With MS0, we obtain for LuScH2Br4 (P-6) (remark: doubtful: it includes the strain energy of another functional's geometry) a total-energy difference E − E(ordered P-6m2) of -0.988 meV per atom.
With r2SCAN, we obtain for Ca2FeMoO6 (P4/mmm) (remark: doubtful) a V/N of 11.8 Å³/atom. Experimentally, Ca2FeMoO6 (P21/c) has a volume of 11.52 Å³/atom (diffraction).
Calculations on gamma-germanium monotelluride (at 1 GPa) with HSE06 (remark: doubtful: the cell's symmetry or starting geometry may have kept it from a lower structure) yield a computed bandgap of 0.34 eV. In the lab, GeTe (R3m) at ambient pressure shows an optical gap of 0.5 eV.
With PET-MAD-S 1.6 (machine-learned potential), we obtain for Sr2Zn3Ga4Si (P-4m2) a V/N of 19.9 Å³/atom.
With PBEsol, we obtain for Sr2RuAlSe6 (Fm-3m) an enthalpy of formation of -0.75 eV per atom.
With PBEsol+DMFT, we obtain for orthorhombic SrCuO2 a largest long-lived d-shell local moment in the paramagnetic state of 0.928 Bohr magnetons and a highest instantaneous on-site magnetic moment of the d electrons of 0.973 Bohr magnetons.
With LDA, we obtain for Co2Ir4GaAl (P4/mmm) a computed bandgap of 0.00 eV.
Calculations on ZnTa2O6 (P42/mnm) (+0.5% biaxial strain in the (100) plane) with PBEsol yield a computed Eg^dir of 2.776 eV. In experiments on unstrained ZnTa2O6 (Pbcn), the band gap is 4.36 eV.
With r2SCAN, we obtain for Cd3SeTe2 (P-3m1) (on the lattice of Sn3SeTe2) a mean NN distance of 3.101 Å and a mean bond length between the Cd site and its 6 nearest neighbours of 3.128 Å.
With PBEsol, we obtain for V2Ti4C3N3 (P3m1) a minimum optical phonon frequency ω_min at the Γ point (imaginary modes negative) of 64.66 cm^-1.
With r2SCAN, we obtain for Mn3Pt4Ni (Cmmm) (under uniaxial strain of +3.6% in the [100] direction, other dimensions fixed) a magnetization M of 0.00 μB per atom.
Calculations on Hf4SnS6Se4 (P3m1) (at 0.5 GPa) with GLLB-SC yield a computed bandgap of 1.26 eV.
Calculations on PbCd3S3Te (R3m) with r2SCAN yield a length of lattice vector a of 4.234 Å, a c of 45.55 Å, a crystallographic density Dx of 5.412 g/cm³ and a mean NN distance of 2.654 Å.
Calculations on NbInF3 (Pm-3m) with PET-MAD-S 1.6 (machine-learned potential) yield a V/N of 16.4 Å³/atom.
Calculations on Ge3Sn4C3 (R3m) (at 10 GPa) with BEEF-vdW yield a computed bandgap of 0.00 eV.
With PBEsol, we obtain for Ru2Co5Ni (I4/mmm) a D(E) averaged from about 0.2 eV below to about 0.2 eV above EF of 1.422 states/eV per atom, an electron spin polarization in an energy window around EF of 1.45 %, a largest atomic spin magnetic moment of 0.970 Bohr magnetons, a MAE per atom (> 0 for easy axis) of -0.017 meV per atom, a magnetocrystalline anisotropy energy density (positive for an easy axis) of -0.254 MJ/m³ and a μ_orb of the most magnetic element of 0.038 Bohr magnetons.
Calculations on α′-gallium sesquisulfide (Cc) (+2.4% isotropic strain within the (001) plane) with PBEsol yield a conduction-band effective mass of 0.24 m_0.
Calculations on CdSc2O4 (Fd-3m) (at 4 GPa) with CHGNet 0.3.0 (machine-learned potential) yield a polycrystalline longitudinal elastic wave velocity vl of 6.396 km s⁻¹, an aggregate shear-wave velocity VS of 2.730 km s⁻¹ and a θD from elastic constants of 390.4 K.
With PET-OMAD-S (machine-learned potential), we obtain for CaNi2As2 (P4/nmm) (-4.5% isotropic strain within the (001) plane) a V/N of 15.4 Å³/atom.
With revTPSS, we obtain for Cs2IrBr5 (P4/mmm) a magnetization M of 0.00 μB per atom.
With TM, we obtain for ZrTiGe2O8 (I-4) (ε_biax = +2.4% in the (001) plane, all other strains zero) (remark: doubtful) a conduction-band effective mass of 7.35 m_0.
With MS1, we obtain for BaAg2CuF8 (I-4) a D(E) averaged from about 0.4 eV below to about 0.4 eV above EF of 0.218 states/eV per atom, an electron spin polarization in an energy window around EF of 14.81 % and a largest atomic spin magnetic moment of 0.747 Bohr magnetons.
Calculations on Ti3Sn (Pm-3m) (+1.6% isotropic strain within the (001) plane) with SevenNet-0 (machine-learned potential) yield a V/N of 18.2 Å³/atom.
With PBEsol, we obtain for Co3PdGe4 (C2/m) a θD from elastic constants of 396.1 K.
Calculations on CaTiSiGeO7 (P1) with rigid-ion Morse (force field) yield a Hill-averaged shear modulus GH of 68.76 GPa, a VRH Young's modulus of 179.3 GPa, a Poisson's ratio (Voigt–Reuss–Hill average) of 0.304, a polycrystalline longitudinal elastic wave velocity vl of 8.075 km s⁻¹, an aggregate shear-wave velocity VS of 4.284 km s⁻¹ and a θD from elastic constants of 620.7 K.
With PET-OMat-S (machine-learned potential), we obtain for TiMo2Cu (P4mm) a minimum optical phonon frequency ω_min at the Γ point (imaginary modes negative) of 142.3 cm^-1.
With r2SCAN, we obtain for Y2Ni6AlTl3 (C2/m) (+1% isotropic strain within the (100) plane) a largest Tl–ligand distance in the first coordination shell of 2.878 Å and an ε⊥ (normal to the (100) plane) of -1.239 %.
Calculations on Co2AgCu2 (R-3m) with SevenNet-0 (machine-learned potential) yield a compression modulus of 149 GPa.
With SevenNet-l3i5 (machine-learned potential), we obtain for Na4K2I5Cl (C2/m) a compression modulus of 13 GPa.
With PBEsol, we obtain for Ta4CO2N (P4/mmm) an enthalpy of formation of -1.10 eV per atom.
Calculations on Fe3Pd2Ni (Imma) (+1.6% biaxial strain in the (001) plane) with PBEsol yield a magnetization M of 1.62 μB per atom.
Calculations on GdAu2Si2 (P4/nmm) with HSE06 yield a magnetization M of 1.42 μB per atom.